Simulation summary

r2SCAN meta-GGA run on GdCo2Ge2 (space group I4/mmm), +4.5% shear strain between [001] and [100] (remark: doubtful) finished: magnetic moment per atom = 0.00 μ_B/atom
r2SCAN+D3(BJ) run on zirconium aluminum nitride (Zr3AlN) (space group Cmcm) finished: density of states N(E) averaged over approximately EF ± 0.2 eV = 0.530 states/eV per atom
DFT (PBEsol) run on La3Pd2 (space group I4/mmm) finished: computed bandgap energy = 0.00 eV
HSE06 hybrid DFT run on Mg2Pb5S5Se2 (space group Cm) finished: computed direct band gap = 1.327 eV
EAM (force field) run on NiCu4Al2 (space group R-3m) (remark: doubtful: it relaxed to a cell whose proportions differ from the given one's by over 8%) finished: Hill-averaged shear modulus GH = 23.53 GPa, Hill Young's modulus EH = 64.28 GPa, second-order elastic constant C11 = 112.7 GPa, second-order elastic constant C12 = 59.73 GPa, second-order elastic constant C13 = 54.20 GPa, second-order elastic constant C33 = 167.0 GPa
EAM (force field) run on W-Cu compound WCu7 (space group Fm-3m) finished: average volume per atom = 12.3 Å3/atom
r2SCAN meta-GGA run on Ca-Au compound CaAu5 (space group P6/mmm) finished: second-order elastic constant C44 = 22.04 GPa, VRH Poisson's ratio = 0.370, longitudinal wave velocity of the polycrystalline aggregate = 3.347 km s⁻¹, transverse sound velocity vt of the polycrystalline aggregate = 1.522 km s⁻¹, θD from the mean sound velocity = 186.3 K
DFT (PBEsol) run on orthorhombic tridymite (SiO2) (space group C2221) finished: average volume per atom = 15.3 Å3/atom; vs expt.: volume = 15.08 Å³/atom (diffraction)
DFT (PBEsol) run on platinum boride (PtB) (space group I4/mmm), +1.8% shear, axes [110] and [001] finished: density of states N(E) averaged over approximately EF ± 0.2 eV = 0.096 states/eV per atom, energy relative to the unstrained structure = 0.758 meV/atom, τ_shear = 0.997 GPa
HSE06 hybrid DFT run on Zr2Ti4GeAs2 (space group Amm2) finished: computed bandgap energy = 0.00 eV
r2SCAN+rVV10 run on rhombohedral graphite (C), +1% [11-20] uniaxial strain, lateral dimensions fixed finished: energy relative to the unstrained structure = 2.859 meV/atom, axial stress under uniaxial loading (tensile positive) = 10.72 GPa
DFT (PBEsol) run on U4Te3O4 (space group I4/mmm), +4.5% uniaxial strain along [001] finished: maximum spin magnetic moment on a single atom = 1.896 μ_B, energy relative to the unstrained structure = 3.947 meV/atom, axial stress under uniaxial loading (tensile positive) = 0.913 GPa
r2SCAN+rVV10 run on HgPb3Se2Te2 (space group R3m) finished: computed bandgap energy = 0.67 eV
rSCAN run on Rb2K2AuBr2Cl (space group P2/m) (remark: doubtful: it includes the strain energy of another functional's geometry) finished: E_f = -1.62 eV/atom
PET-OMAD-S (machine-learned potential) run on GaScB2N4 (space group I-4m2) (remark: doubtful: it relaxed to a cell whose proportions differ from the given one's by over 8%) finished: average volume per atom = 9.5 Å3/atom
r2SCAN meta-GGA run on LiYbTe2 (space group Fd-3m) finished: average volume per atom = 27.9 Å3/atom
r2SCAN meta-GGA run on LiMnSb (space group P4/nmm) (remark: not the ground state) finished: magnetic moment per atom = 1.64 μ_B/atom
MACE-MPA-0 (machine-learned potential) run on ZrCo2Al (space group P4/mmm), P4/mmm order with 33% unlike pairs finished: total-energy difference E − E(ordered Fm-3m) = 119.4 meV/atom
PET-OMat-S (machine-learned potential) run on strontium bismuth sulfide (Sr2Bi2S7) (space group Imma), at 2 GPa finished: average volume per atom = 25.9 Å3/atom
DFT (PBEsol) run on BaSr2Li4 (space group Immm) finished: E_f = 0.05 eV/atom
rev-vdW-DF2 run on Bi4SSe3Te2 (space group R3m) finished: average volume per atom = 30.2 Å3/atom
HSE06 hybrid DFT run on Au3SiTe4 (space group I-42m) (remark: doubtful: it includes the strain energy of another functional's geometry) finished: E_f = -0.07 eV/atom
r2SCAN+rVV10 run on PbMoSe3Te (space group Pm) finished: density of states N(E) averaged over approximately EF ± 0.2 eV = 0.592 states/eV per atom
GAM run on gallium scandium nitride (GaSc3N4) (space group Imm2) finished: hole effective mass mh* harmonically averaged over directions = 0.387 mₑ
MACE-MPA-0 (machine-learned potential) run on Sc-W-Co compound ScWCo (space group Imma) finished: E_f = -0.08 eV/atom
WC run on La-Pt-In compound LaPt4In (space group Cmmm) finished: density of states N(E) averaged over approximately EF ± 0.2 eV = 0.398 states/eV per atom
HSE06 hybrid DFT run on CaTe2O5 (space group C2/c) finished: computed direct band gap = 4.494 eV
r2SCAN+rVV10 run on PbSn2S3 (space group Immm) finished: average volume per atom = 24.8 Å3/atom
AM05 run on WZrSe3Te (space group P-3m1) finished: density of states N(E) averaged over approximately EF ± 0.4 eV = 0.256 states/eV per atom
DFT (PBEsol) run on yttrium gold boride (YAu3B2) (space group P6/mmm) finished: E_f = 0.08 eV/atom
DSH run on MgNa2SnSe4 (space group I-4) finished: computed direct band gap = 3.464 eV
evGW0@r2SCAN run on copper cadmium aluminum sulfide (CuCdAlS3) (space group Cm) finished: computed direct band gap = 1.591 eV